DFT results

B19 WIr was studied in r²SCAN, where its V/N equals 14.9 Å^3/atom. Experimentally, it has a volume of 14.78 Å³/atom (diffraction).
Within GGA-PBEsol, Y2GeSe [R-3m, rhombohedral] is found to have a V/N of 24.0 Å^3/atom.
beta-cristobalite silica [I-42d, tetragonal] (+0.8% biaxial strain in the (001) plane) was studied in MS2, where its V/N equals 15.5 Å^3/atom. In experiments on unstrained SiO2 (P3221), the volume is 13.03 Å³/atom (diffraction).
Cs2KRhCl6 [Fm-3m, cubic] was studied in GGA-PBEsol, where its V/N equals 29.1 Å^3/atom.
tetragonal dichromium boride was studied in optB88-vdW, where its V/N equals 9.4 Å^3/atom. When Cr2B (I4/mcm) is measured, the volume is 9.67 Å³/atom (diffraction).
CaAs2 [P2_1/m, monoclinic] was studied in HISS, where its V/N equals 23.1 Å^3/atom.
Within PET-OMAD-S (machine-learned potential), ordered In0.25Ga0.75N [Amm2, orthorhombic] (+1% biaxial strain in the (001) plane) is found to have a V/N of 12.5 Å^3/atom.
AgAu5Cd2 [I4/mmm, tetragonal] was studied in SOGGA, where its V/N equals 17.2 Å^3/atom.
ZnGePAs [R3m, rhombohedral] (at 4 GPa) was studied in HISS, where its V/N equals 20.2 Å^3/atom.
Within r²SCAN, In2GaAlP4 [I-42m] is found to have a V/N of 22.9 Å^3/atom.
Mo3HfCN3 [P4mm] was studied in GGA-PBEsol, where its V/N equals 10.4 Å^3/atom.
Within HSE, SnPb4Ge5 [R3m] is found to have a V/N of 31.2 Å^3/atom.
Within GGA-PBEsol, gallium(III) sulfide (Ga2S3) [R-3c, rhombohedral] is found to have a V/N of 18.0 Å^3/atom. In the lab, Ga2S3 (Cc) shows a volume of 21.34 Å³/atom (294 K, diffraction).
Within HSE, BaRh2GaAs [I4mm] (-0.5% biaxial strain in the (100) plane) is found to have a V/N of 21.0 Å^3/atom.
LaZrCo2 [P4/mmm] was studied in LDA, where its V/N equals 17.0 Å^3/atom.
Within EAM (force field), FeCo2Pt6Ni3 [C2/m, monoclinic] is found to have a V/N of 12.7 Å^3/atom.
TlCu2NbS4 [Ama2] was studied in SevenNet-0 (machine-learned potential), where its V/N equals 25.5 Å^3/atom.
Li2ThGeSe4 [P2/m] was studied in HSE, where its V/N equals 23.5 Å^3/atom.
Within r2SCAN+D3(BJ), LaLiZn2Al [Imm2, orthorhombic] is found to have a V/N of 19.8 Å^3/atom.
Within PBEsol+D3(BJ)-ATM, ZnSnF6 [Fm-3m] is found to have a V/N of 15.7 Å^3/atom. In experiments on ZnSnF6 (R-3), the volume is 13.55 Å³/atom (diffraction).
Within r²SCAN, Au2B [P6_3/mmc, hexagonal] is found to have a V/N of 14.5 Å^3/atom.
Ti8PbGe3 [Imm2] was studied in GGA-PBEsol, where its V/N equals 16.0 Å^3/atom.
Within SevenNet-0 (machine-learned potential), Ca2AuCuP2 [P-6m2, hexagonal] (-1% biaxial strain in the (10-10) plane) is found to have a V/N of 19.8 Å^3/atom.
Pt2RhAl [P4/mmm, tetragonal] was studied in r²SCAN, where its V/N equals 14.3 Å^3/atom.